First-principles data

Q: What does SevenNet-0 (machine-learned potential) give for CaZrPd4P4 (C2/m) (remark: doubtful: it relaxed to a cell whose proportions differ from the given one's by over 8%)?
A: The E_form is -0.78 eV per atom.

Task: estimate the SCAN result for zirconium monosilicide (Fm-3m).
Answer: E_form -0.73 eV per atom
Measurements on ZrSi (phase not stated) find a formation enthalpy of -155 kJ/mol (298 K).

Q: What does RPBE give for wurtzite AlN (P63mc)?
A: The E_form is -1.41 eV per atom.
When AlN (P63mc) is measured, the formation enthalpy is -302 kJ/mol, or -1.565 eV/atom.

Task: estimate the GGA-PBE result for Ge3ZrPtS7 (I4mm) (remark: doubtful: it includes the strain energy of another functional's geometry).
Answer: E_form -0.26 eV per atom

Q: What does GGA-PBE give for TiVWN3 (P3m1)?
A: The E_form is -0.88 eV per atom.

Q: What does optB88-vdW give for TaMoS4 (Pm)?
A: The E_form is -1.19 eV per atom.

Q: What does MACE-MPA-0+D3(BJ) (machine-learned potential) give for ordered PbZr0.5Hf0.5O3 (Pm)?
A: The E_form is -2.71 eV per atom.

Q: What does GGA-PBEsol give for Si3CO8 (Cmmm)?
A: The E_form is -1.82 eV per atom.

Q: What does MS2 give for ordered RbBr0.75Cl0.25 (Pm-3m) (remark: doubtful: it includes the strain energy of another functional's geometry)?
A: The E_form is -1.95 eV per atom.

Q: What does revPBE give for klockmannite copper(II) selenide (remark: doubtful: it includes the strain energy of another functional's geometry)?
A: The E_form is -0.08 eV per atom.
In the lab, CuSe (P63/mmc) shows a formation enthalpy of -40 kJ/mol (hexagonal).

Q: What does RPBE give for HfGeN2 (P4/mmm)?
A: The E_form is -0.33 eV per atom.

Task: estimate the SCAN result for TiNbCN (P4/mmm).
Answer: E_form -1.26 eV per atom

Q: What does GGA-PBEsol give for RuRh (Cmmm)?
A: The E_form is 0.42 eV per atom.

Q: What does r²SCAN give for ordered Si0.5Sn0.5 (F-43m) (remark: doubtful: it includes the strain energy of another functional's geometry)?
A: The E_form is 0.15 eV per atom.

Q: What does GGA-PBE give for Pr2Cr2Co15 (C2/m)?
A: The E_form is 0.02 eV per atom.

Task: estimate the LDA result for BaReBi2 (I-4m2) (remark: doubtful: it includes the strain energy of another functional's geometry).
Answer: E_form 0.10 eV per atom

Task: estimate the PET-MAD-S 1.6 (machine-learned potential) result for a 2D slab of zirconium dibromide.
Answer: E_form -1.60 eV per atom

Q: What does GGA-PBEsol give for SnSiO4 (P21)?
A: The E_form is -2.14 eV per atom.

Q: What does GGA-PBE give for ordered CuGa0.5Al0.5O2 (P-3m1)?
A: The E_form is -1.69 eV per atom.

Q: What does r²SCAN give for IrPtNi2Si4 (Pm) (remark: doubtful: it includes the strain energy of another functional's geometry)?
A: The E_form is -0.61 eV per atom.

Q: What does LDA give for IrPdGeSi (Pmn21) (remark: doubtful: it includes the strain energy of another functional's geometry)?
A: The E_form is -0.57 eV per atom.

Task: estimate the PET-OMat-S+D3(BJ) (machine-learned potential) result for Zn2SSe (Pmc21).
Answer: E_form -0.76 eV per atom

Task: estimate the MS2 result for BaPd2Bi2 (P4/mmm) (remark: doubtful: it includes the strain energy of another functional's geometry).
Answer: E_form -0.53 eV per atom

Task: estimate the GGA-PBEsol result for BaSrZrSnO6 (P4/nmm).
Answer: E_form -2.87 eV per atom